LaYCo2Ge4 in Immm | DFT-PBE | maximum spin magnetic moment on a single atom 0.000 Bohr magnetons
CoAgCu6 in P4/mmm, -1% biaxial strain in the (001) plane | DFT-PBE | maximum spin magnetic moment on a single atom 1.385 Bohr magnetons | E_strained − E_unstrained 1.575 meV atom⁻¹
RuHfPb₂O₆ in #123, pressurized to 6 GPa | DFT-HSE06 (remark: doubtful: the cells may be in different spin or electronic states, so their differences needn't come from the stated change) | maximum spin magnetic moment on a single atom 1.222 Bohr magnetons
CoSO₄ (cobalt(II) sulfate) in #63, pressurized to 3 GPa | DFT-r2SCAN | maximum spin magnetic moment on a single atom 2.569 Bohr magnetons; vs expt.: CoSO4 (CrVO4 type, Cmcm) at ambient pressure: ordered moment = 3.3 μB (for Co)
MnTi₂Ca₂O₈ in #12 | r2SCANh | maximum spin magnetic moment on a single atom 2.573 Bohr magnetons
H₁₂CuSnN₂O₆ in #2, ε_biax = -1.5% in the (100) plane | PBEsol+D3(BJ) | maximum spin magnetic moment on a single atom 0.598 Bohr magnetons
H₂PbNi₂As₂O₁₀ in #12 | DFT-PBE (remark: not the ground state) | maximum spin magnetic moment on a single atom 0.778 Bohr magnetons
Li2NiW2O8 in P-1 | PBE+U | maximum spin magnetic moment on a single atom 1.800 Bohr magnetons; vs expt.: ordered moment = 1.8 μB (for Ni, at 1.5 K, by neutron diffraction, on a powder)
VNbTaHfO₈ in #35 | DFT-PBE | maximum spin magnetic moment on a single atom 2.226 Bohr magnetons
rock salt nickel(II) oxide | DFT-r2SCAN (remark: not the ground state; doubtful) | maximum spin magnetic moment on a single atom 1.694 Bohr magnetons; vs expt.: ordered moment = 1.77 μB (rocksalt (cubic), antiferromagnetic, for Ni)
GaFeO₂Br₂, two-dimensional crystal, lattice fixed to that of FeGaO₂Cl₂ | DFT (LDA) | maximum spin magnetic moment on a single atom 3.792 Bohr magnetons
NiS (nickel monosulfide) in #225 | LAK | maximum spin magnetic moment on a single atom 1.232 Bohr magnetons; vs expt.: NiS (P63/mmc): ordered moment = 1.66 μB (for Ni, 4.2 K, neutron powder diffraction)